Crystal & Symmetry & System & Functional & Remark & Result & measured \\
\hline
NaScCl4 & Pbcn & Se substituting for Cl (next to 1 Sc), 1 in 16 & HSEsol & - & theoretical largest eigenvalue gap in the neighborhood of the Fermi level 1.909 eV; theoretical highest occupied to lowest unoccupied eigenvalue gap 1.855 eV; total magnetic moment per cell 1 μB; maximum spin magnetic moment on a single atom 0.529 μB & - \\
ε-InSe & P-6m2 & sheet, 1 layer & PET-OMat-S+D3(BJ) (machine-learned potential) & - & cleaving energy 0.31 J/m² & - \\
Au$_3$NbSe$_2$S$_2$ & Cmm2 & - & PBE & doubtful & average ε$_∞$ 7.931 & - \\
MnCuZn2 & P4/mmm & (110) surface, 5.8 Å film & LDA & - & work function Φ 4.09 eV & - \\
Na3BiO4 & I-42m & (100) surface, 13.1 Å film & PBE & - & theoretical minimum direct band gap 0.722 eV & bulk Na3BiO4 (monoclinic, P2/c): band gap 2.61 eV (powder) \\
BaCaNb$_2$O$_6$ & P4mm & Na-for-Ca substitution (NaCa), substitution level 1/4 & PBEsol & - & electronic density of states near the Fermi level (within about 0.4 eV) 0.249 states/eV per atom & - \\
SnSi$_4$C$_3$Ge$_2$ & P3m1 & neutral Si on the Ge site (SiGe) (3-fold site), 30-atom simulation cell, with respect to the elemental phases & LDA & doubtful: it includes the strain energy of another functional's geometry & ΔE$_f$ -0.21 eV & - \\
In$_2$AlN$_3$ & P3m1 & neutral In monovacancy (VIn) (site 2 of 2), 24-atom simulation cell, with respect to the elemental phases & LAK & doubtful: it includes the strain energy of another functional's geometry & ΔE$_f$ 5.55 eV & - \\
cesium triiodide & Pnma & (001) surface plane, 5.0 Å thin film & PBE & - & E$_{vac}$ − E$_{CBM}$ 3.97 eV & - \\
rhombohedral GeBiSbTe4 & No. 160 & - & r2SCAN+rVV10 & - & lattice parameter along the a axis 4.297 Å; lattice parameter c 41.79 Å; D$_{calc}$ 6.810 g/cm3; mean nearest-neighbour (NN) spacing 3.008 Å; mean interlayer distance 13.93 Å & - \\
SnGeSe$_2$ & P2$_1$/m & ultrathin sheet, 1 monolayer & HSE06@PBE & - & E$_{vac}$ − E$_{CBM}$ 3.77 eV & - \\
LiAgCo$_2$O$_4$ & C2/m & (010) surface plane, 5.7 Å thin film & PBEsol & - & specific surface energy 1.41 J/m² & - \\
InAlO3 & P63/mmc & Ge substituting for Al, 1 in 6 & PBE+D3(BJ) & doubtful: it includes the strain energy of another functional's geometry & ΔE$_{sub}$ 4.92 eV & - \\
LuPdIn & P31m & neutral Pd monovacancy (VPd) (next to 6 In and 3 Lu), 27-atom simulation cell, with respect to the elemental phases & PBEsol & - & ΔE$_f$ 1.44 eV & - \\
MnP-type PdSi & Pnma & - & LDA & - & electronic density of states near the Fermi level (within about 0.2 eV) 0.231 states/eV per atom & - \\
Si$_5$C$_3$Ge$_2$ & Cm & neutral C monovacancy (VC) (site 3 of 3), simulation box of 30 atoms & PBE+D3(BJ) & - & electronic density of states near the Fermi level (within about 0.4 eV) 0.216 states/eV per atom & - \\